Computed values

With GGA-PBEsol, we obtain for Co₅Ir (Amm2) (at a pressure of 3 GPa) a density of states within about 0.2 eV of the Fermi energy of 1.106 states/eV per atom, a spin polarization P close to the Fermi level of -21.23 % and a largest single-site spin moment (m_max) of 1.810 Bohr magnetons.
Calculations on a 2D slab of GeZrBi₂Br₂ with LDA (VWN) (remark: doubtful) yield a density of states within about 0.2 eV of the Fermi energy of 0.563 states/eV per atom.
With GGA-PBEsol, we obtain for Hf2Ta3C5 (R-3m) (+1% uniaxial strain along [1-100], other dimensions held) a density of states within about 0.2 eV of the Fermi energy of 0.257 states/eV per atom, a total energy per atom referenced to zero strain of 1.768 meV per atom and a uniaxial tensile stress (negative in compression) of 5.718 GPa.
With GGA-PBE, we obtain for HfTiC2 (C2/m) a density of states within about 0.2 eV of the Fermi energy of 0.148 states/eV per atom.
With DFT-LDA, we obtain for PtPdSi2 (Pmn21) (-1.5% uniaxial strain along [100]) a density of states within about 0.2 eV of the Fermi energy of 0.281 states/eV per atom.
With GGA-PBE, we obtain for ordered Mo₀.₅W₀.₅Ru₂Co (P6̄m2) ((0001)-plane biaxial strain: -2%) a density of states within about 0.2 eV of the Fermi energy of 1.107 states/eV per atom, a spin polarization P close to the Fermi level of 0.75 %, a largest single-site spin moment (m_max) of 1.294 Bohr magnetons, a total energy per atom referenced to zero strain of 18.78 meV per atom and a mean in-plane stress σ_∥ (positive = tensile) of -11.28 GPa.
Calculations on SbBa₃ (Fm3̄m) with SCAN yield a density of states within about 0.2 eV of the Fermi energy of 1.409 states/eV per atom and a Fermi-surface average of v_F of 3.572 10⁵ m/s.
With GGA-PBE, we obtain for ordered Hg₀.₅Zn₀.₅S (P4/mmm) a density of states within about 0.2 eV of the Fermi energy of 0.268 states/eV per atom and a Fermi-surface average of v_F of 6.720 10⁵ m/s.
With GGA-PBE, we obtain for SnEuNAs (P3m1) (remark: doubtful) a density of states within about 0.2 eV of the Fermi energy of 0.745 states/eV per atom and a spin polarization P close to the Fermi level of 9.73 %.
Calculations on ZrV4N5 (R-3m) (on the lattice of ZrTi4N5) with GGA-PBE yield a density of states within about 0.2 eV of the Fermi energy of 0.784 states/eV per atom.
With PBE+D3(BJ), we obtain for HgPbO₂ (Pmma) a density of states within about 0.2 eV of the Fermi energy of 0.220 states/eV per atom.
Calculations on CrN (P6₃/mmc) (keeping the MoN lattice) with r²SCAN yield a density of states within about 0.2 eV of the Fermi energy of 0.181 states/eV per atom, a Fermi-surface average of v_F of 2.062 10⁵ m/s, a spin polarization P close to the Fermi level of 79.60 % and a largest single-site spin moment (m_max) of 3.047 Bohr magnetons. In experiments on unstrained CrN (orthorhombic, Pnma), the ordered moment is 2.4 μB (for Cr).
Calculations on fluorite-type YH₂ with r²SCAN yield a density of states within about 0.2 eV of the Fermi energy of 0.215 states/eV per atom, a Fermi-surface average of v_F of 6.735 10⁵ m/s, a Hill shear modulus of 57.12 GPa, a modulus of elasticity (Hill average) of 140.0 GPa, an elastic stiffness coefficient c11 of 136.4 GPa and an elastic stiffness coefficient c12 of 59.43 GPa. In the lab, it shows a shear modulus of 56.6 GPa (polycrystal, resonant ultrasound spectroscopy) and a Young's modulus of 139 GPa (polycrystal, resonant ultrasound spectroscopy).
With AM05, we obtain for Al₂Ca (I4/mmm) (keeping the CaCd₂ lattice) (remark: doubtful) a density of states within about 0.2 eV of the Fermi energy of 0.443 states/eV per atom.
With PBE+D3(BJ), we obtain for AlB₃N₃P (P3m1) (at a pressure of 0.5 GPa) a density of states within about 0.2 eV of the Fermi energy of 0.092 states/eV per atom.
With GGA-PBE, we obtain for NiPd₂RuGe₂ (P4̄m2) ((001)-plane biaxial strain: +0.5%) a density of states within about 0.2 eV of the Fermi energy of 0.757 states/eV per atom.